We ran r2SCAN on VRh4Zn2Sn (space group P4/mmm) and found that its ωp is 1.90 eV, its root-mean-square Fermi velocity is 2.86 ×10⁵ m/s, its ρ0λ product is 43.7 ×10⁻¹⁶ Ω m², its lowest plasma frequency ωp is 1.85 eV, its ωp,max is 1.93 eV and its best-axis ρλ is 39.5 ×10⁻¹⁶ Ω m².
When MnPd4Al (space group Cmmm) is calculated with r2SCAN (remark: metallic, and in good metals electrons carry most of the heat), the bulk modulus divided by modulus of rigidity is 3.01, the longitudinal sound velocity vL is 4.92 km/s, the shear-wave speed cs is 2.36 km/s, the average sound speed v_avg is 2.65 km/s, the Debye temperature is 323 K and the lower limit of lattice thermal conductivity is 0.90 W/mK.
When LaCo2Zn (space group R-3m) is calculated with r2SCAN, the La-5d N(EF) per eV per La atom is 0.80, the La-4f N(EF) per eV per La atom is 0.083, the Co-3d N(EF) per eV per Co atom is 0.45 and the Zn-3d N(EF) per eV per Zn atom is 0.014.
We ran r2SCAN+rVV10 on C₁₁H₁₈O₄ (space group P2₁, monoclinic) and found that its heat of formation is -0.33 eV/atom.
We ran r2SCAN on AgCuRh₂Sc₄ (space group R3̄m, rhombohedral) and found that its interband part of Im ε(ω) at a photon energy of 0.5 eV is 90, its interband part of Im ε(ω) at a photon energy of 0.75 eV is 28, its interband part of Im ε(ω) at a photon energy of 1 eV is 15, its interband part of Im ε(ω) at a photon energy of 1.25 eV is 11, its interband part of Im ε(ω) at a photon energy of 1.5 eV is 8.3 and its interband part of Im ε(ω) at a photon energy of 2 eV is 9.2.
When C21H17AsO (space group P21) is calculated with r2SCAN+rVV10, the energy separation ΔE to the next valence band is 0.00 eV.
When LaAuSb (space group P63/mmc) is calculated with r2SCAN+rVV10, the ωp is 0.82 eV, the root-mean-square Fermi velocity is 4.53 ×10⁵ m/s, the ρ0λ product is 349 ×10⁻¹⁶ Ω m², the lowest plasma frequency ωp is 0.61 eV, the ωp,max is 0.90 eV and the best-axis ρλ is 290 ×10⁻¹⁶ Ω m².
We ran r2SCAN+U on Fe₄Cu₃ErO₁₂ (space group Im3̄, cubic) and found that its highest spin magnetic moment μ_spin in any atom-centred sphere with 4f moments left out is 3.89 μ_B.
In experiments on NiGa (Pm-3m), the volume is 12.02 Å³/atom (diffraction). When NiGa (space group C2/m) is calculated with r2SCAN, the V/N is 12.8 Å3/atom.
We ran r2SCAN on Mn2SnS4 (space group P2/m) and found that its zz component of the Sn electric-field-gradient tensor in its principal axis system is 2.59 ×10²¹ V/m² and its EFG asymmetry (Sn) is 0.68.
When MnCr₁₄V (space group Cmmm, orthorhombic) is calculated with r2SCAN, the g(EF) is 0.17 per eV per atom.
When CrAl₂Li₂SbO₈ (space group Cm, monoclinic) is calculated with r2SCAN+U, the DOS effective mass md* of the conduction band is 0.68 m₀, the conduction-band effective DOS at 300 K is 1.4e+19 per cm³, the E(next same-spin CB) − E(lowest CB) is 0.28 eV, the effective mass of holes is 6.0 m₀, the mh* (DOS) is 12 m₀ and the valence band effective density of states Nv at 300 K is 1e+21 per cm³.
When BaCu2SiSeS3 (space group P1) is calculated with r2SCAN, the DOS effective mass md* of the conduction band is 0.45 m₀, the conduction-band effective DOS at 300 K is 7.7e+18 per cm³, the energy separation between the two lowest conduction bands is 1.04 eV, the effective mass of holes is 1.4 m₀, the mh* (DOS) is 1.7 m₀ and the valence band effective density of states Nv at 300 K is 5.5e+19 per cm³.
We ran r2SCAN+U on W₂VCrO₈ (space group Cmmm, orthorhombic) and found that its average net Bader charge per Cr atom is 1.94 e, its average net Bader charge per V atom is 2.02 e, its average net Bader charge per W atom is 2.90 e and its average net Bader charge per O atom is -1.22 e.
When Ni7RhPt2 (space group P-1) is calculated with r2SCAN, the nickel 3d occupation number per atom is 8.8, the occupied Ni 3d band centre relative to EF is -2.17 eV, the rhodium 4d occupation number per atom is 8.3, the occupied Rh 4d band centre relative to EF is -3.01 eV, the platinum 5d occupation number per atom is 9.0 and the occupied Pt 5d band centre relative to EF is -4.05 eV.
We ran r2SCAN+U on PbNiCr2O8 (space group P-3m1) and found that its depth of the other spin channel's band edge below the valence band maximum is 0.06 eV and its energy separation between the spin-up and spin-down conduction band minima is 0.01 eV.
We ran r2SCAN on Na₁₂Cs₂S₇ (space group P3̄, trigonal) and found that its DOS effective mass md* of the conduction band is 0.30 m₀, its conduction-band effective DOS at 300 K is 4.1e+18 per cm³, its energy separation between the two lowest conduction bands is 1.33 eV, its effective mass of holes is 1.8 m₀, its mh* (DOS) is 5.4 m₀ and its valence band effective density of states Nv at 300 K is 3.1e+20 per cm³.
We ran HSE06 on SrCdSi (space group P63/mmc) and found that its calculated bandgap energy is 0.00 eV.
We ran r2SCAN+U on CrAg₂F₆ (space group P1̄, triclinic) and found that its silver 4d occupation number per atom is 9.8, its occupied Ag 4d band centre relative to EF is -1.14 eV, its chromium 3d occupation number per atom is 3.7, its occupied Cr 3d band centre relative to EF is -3.53 eV, its fluorine 2p occupation number per atom is 5.6 and its occupied F 2p band centre relative to EF is -4.05 eV.
When CaPt3P (antiperovskite-based tetragonal, P4/nmm) is measured, the band gap is 0 eV (a metal, no gap). We ran r2SCAN on CaPt3P (space group I4mm) and found that its calculated band gap with SOC is 0.00 eV.
When In₃Pd₂Ti₂Sc (space group Amm2, orthorhombic) is calculated with r2SCAN, the g(EF) is 0.64 per eV per atom.
When Ga₂MgBa₂ (space group C2/m, monoclinic) is calculated with r2SCAN, the mean Ba Bader volume is 32.3 Å^3, the mean Mg Bader volume is 12.6 Å^3 and the mean Ga Bader volume is 40.7 Å^3.
When RuMg₂Ag₃O₆ (space group C2/m, monoclinic) is calculated with r2SCAN, the total magnetic moment per atom is 0.00 μ_B/atom.
We ran r2SCAN on strontium carbonate (SrCO₃) (space group P2₁/m, monoclinic) and found that its conduction-band effective mass along b is 0.92 m₀, its electron effective mass at 6° from the normal to the ab plane is 0.96 m₀ and its electron effective mass at 6° from the a axis is 7.2 m₀.
When AlFeMn (space group I4mm, tetragonal) is calculated with r2SCAN, the g(EF) is 1.09 per eV per atom.
When BiZr₂Sb₂ (space group P4/mbm, tetragonal) is calculated with r2SCAN, the mean Zr Bader volume is 16.1 Å^3, the mean Bi Bader volume is 31.6 Å^3 and the mean Sb Bader volume is 29.9 Å^3.
We ran r2SCAN+rVV10 on Bi₄SiTe₇ (space group P3̄m1, trigonal) and found that its bismuth 6s occupation number per atom is 2.0, its occupied Bi 6s band center relative to the valence band maximum is -10.95 eV, its bismuth 6p occupation number per atom is 2.6, its silicon 3p occupation number per atom is 2.2, its tellurium 5s occupation number per atom is 1.9 and its occupied Te 5s band center relative to the valence band maximum is -10.95 eV.
We ran r2SCAN on TiIrSn (space group F-43m) and found that its Ti magnetic moment is 0.60 μ_B and its Sn magnetic moment is 0.04 μ_B.
We ran r2SCAN on Al₂GaSc (space group P4/mmm, tetragonal) and found that its zz component of the Sc electric-field-gradient tensor in its principal axis system is -0.12 ×10²¹ V/m², its EFG asymmetry (Sc) is 0.00, its Sc quadrupolar coupling magnitude is 0.616 MHz, its highest Sc NQR frequency is 0.132 MHz, its zz component of the Ga electric-field-gradient tensor in its principal axis system is 5.87 ×10²¹ V/m² and its EFG asymmetry (Ga) is 0.00.
When Cs2NaInBr4 (space group P2/m) is calculated with r2SCAN+rVV10, the zz component of the Na electric-field-gradient tensor in its principal axis system is 0.29 ×10²¹ V/m², the EFG asymmetry (Na) is 0.25, the Na quadrupolar coupling magnitude is 0.740 MHz, the highest Na NQR frequency is 0.374 MHz, the zz component of the In electric-field-gradient tensor in its principal axis system is 1.71 ×10²¹ V/m² and the EFG asymmetry (In) is 0.70.
When La3Tl (space group Pm-3m) is calculated with r2SCAN, the g(EF) is 1.13 per eV per atom.
When the 237Np Mössbauer spectrum of Ba2PdNpS6 (space group C2/m) is calculated with r2SCAN+rVV10, the δIS (Np, rel. to NpAl₂) is -11 mm/s.